Computed values

[DFT (LDA)] Ti₂Ag [I4/mmm], +3% axial strain in the [110] direction: cell volume per atom = 16.1 Å^3/atom
[DFT-PBE] Ru3Pt [Pmm2]: electronic DOS in a window of about ±0.2 eV centered on the Fermi energy = 1.072 states/eV per atom, average electron speed at the Fermi level = 3.879 10⁵ m/s
[DFT (LDA)] CsCl-type CaTl [Pm3̄m], [001], [110] shear strain component = +1.12%: lowest ω_opt(Γ) (< 0 if imaginary) = 135.8 cm^-1
[PET-OMat-S (machine-learned potential)] wurtzite ZnSe [P63mc]: stiffness matrix element C44 = 22.94 GPa, VRH Poisson's ratio = 0.293, polycrystalline longitudinal elastic wave velocity vl = 4.248 km s⁻¹, vt (polycrystal) = 2.297 km s⁻¹, θD from the mean sound velocity = 265.9 K [experimental value: ZnSe (F-43m): Poisson's ratio = 0.28 (polycrystal, CVD), longitudinal speed of sound = 4.37 km/s, transverse speed of sound = 2.46 km/s; ZnSe (zincblende, F-43m): Debye temperature = 271 K (calorimetric, low-temperature limit)]
[DFT-r2SCAN] LaAg2 [Imma], +2% biaxial strain in the (010) plane: electronic DOS in a window of about ±0.2 eV centered on the Fermi energy = 0.844 states/eV per atom, strain-induced change in total energy = 6.158 meV per atom, average in-plane stress (tensile positive) = 1.931 GPa
[DFT-PBEsol] Ca2HfZrO6 [P4/mmm] (remark: doubtful): orientationally averaged effective hole mass (harmonic average) = 1.246 m_e
[DFT-PBEsol] Mg₃SSe₂ [P3m1]: calculated direct band gap = 2.452 eV
[WC] cubic BaFeO3 [Pm-3m], spins ferromagnetic: net magnetization = 0.71 μB/atom [experimental value: BaFeO3 (cubic perovskite, Pm-3m): saturation moment per atom = 0.7 μB (powder, in a saturating field, magnetisation)]
[GFN1-xTB (tight binding)] white tin (Sn) (remark: without LO-TO splitting): highest optical phonon frequency at Γ = 210 cm^-1 [experimental value: highest zone-centre phonon = 125.1 cm⁻¹ (beta-Sn, body-centred tetragonal, 300 K, Raman scattering)]
[DFT-PBE] AgTaO₃ [R3̄c]: cell volume per atom = 12.3 Å^3/atom [experimental value: AgTaO3 (R3c): volume = 12.10 Å³/atom (diffraction)]
[DFT-PBE] Mg₂ZnO₃ [Immm], biaxially strained by +1% in the (010) plane: first-shell O bond distance (max.) = 2.194 Å, strain perpendicular to the (010) plane = -0.824 %
[DFT (LDA)] YIn2AlN4 [P2/m]: θD from the mean sound velocity = 566.5 K
[MACE-MPA-0 (machine-learned potential)] CoNi₄Si₁₀ [I4/mmm], biaxially strained by +1% in the (001) plane: cell volume per atom = 13.4 Å^3/atom
[PBE0] tausonite (SrTiO₃), +2.4% axial strain in the [111] direction: calculated direct band gap = 4.276 eV [experimental value: unstrained SrTiO3 (cubic perovskite, Pm-3m): smallest direct gap = 3.75 eV (Γ-Γ)]
[GFN1-xTB (tight binding)] ordered Sn₀.₅Ge₀.₅Si₂N₄ [Pm], +1.2% axial strain in the [100] direction: me* = 1.46 m_e
[SevenNet-l3i5+D3(BJ) (machine-learned potential)] ScNbCl₈ [P2]: bulk modulus = 11 GPa
[DFT-PBE] Zn₅Sn₇ [I4mm]: cell volume per atom = 24.0 Å^3/atom
[DFT-PBEsol] HfWTi2Si4 [Pm], -3% biaxial strain in the (001) plane: cell volume per atom = 14.4 Å^3/atom
[PET-OMAD-S+D3(BJ) (machine-learned potential)] BiSbSe2Te [R3m]: lowest ω_opt(Γ) (< 0 if imaginary) = 53.26 cm^-1
[PBEsol0] SnMgO₂ [P2₁/m]: calculated band gap Eg = 3.25 eV
[PBE+D3(BJ)] VSSe [P3m1] (remark: doubtful): density of states at the Fermi level = 0.679 states/eV per atom, maximum atom-resolved spin moment = 0.395 μ_B
[SevenNet-l3i5 (machine-learned potential)] InGa₂Sb₃ [Cmc2₁]: bulk modulus = 33 GPa
[SCAN] NaAg₄Sb₂ [R3̄m], +3% axial strain in the [11̄00] direction: electronic DOS in a window of about ±0.2 eV centered on the Fermi energy = 0.273 states/eV per atom
[BLYP] TiMn₄Al₈ [I4/mmm]: cell volume per atom = 14.5 Å^3/atom
[DFT-PBE] Rh₂CdSn [Fm3̄m], at 7.5 GPa: cell volume per atom = 16.1 Å^3/atom
[revPBE] ordered InGa₀.₅Al₀.₅O₃ [R3], +2% axial strain in the [0001] direction: calculated direct band gap = 2.287 eV
[DFT-PBE] C15 CaPd₂, at 6 GPa: cell volume per atom = 18.3 Å^3/atom
[DFT-PBEsol] Ni₂AgIn [P6̄m2], under biaxial strain of +3% in the (0001) plane, other dimensions fixed: electronic DOS in a window of about ±0.4 eV centered on the Fermi energy = 0.770 states/eV per atom, strain-induced change in total energy = 20.73 meV per atom, average in-plane stress (tensile positive) = 6.613 GPa
[DFT-PBEsol] ZrTeO₄ [Cmmm]: crystallographic density Dx = 5.801 g/cc, ⟨dNN⟩ = 2.113 Å, unit-cell edge length a = 6.975 Å, unit cell dimension b = 7.024 Å, lattice constant c = 3.305 Å, avg. NN distance at the Zr site (6 neighbors) = 2.108 Å
[vdW-DF-cx] ordered CdS₀.₅Se₀.₅ [P4̄m2], under biaxial strain of +3% in the (001) plane, other dimensions fixed (remark: without LO-TO splitting): highest optical phonon frequency at Γ = 226 cm^-1
[GFN1-xTB (tight binding)] ordered Si₀.₅Ge₀.₅ [P3m1], +1.5% axial strain in the [0001] direction: cell volume per atom = 23.3 Å^3/atom
[DFT-PBE] TaNb₂N₃ [P3̄m1]: cell volume per atom = 10.8 Å^3/atom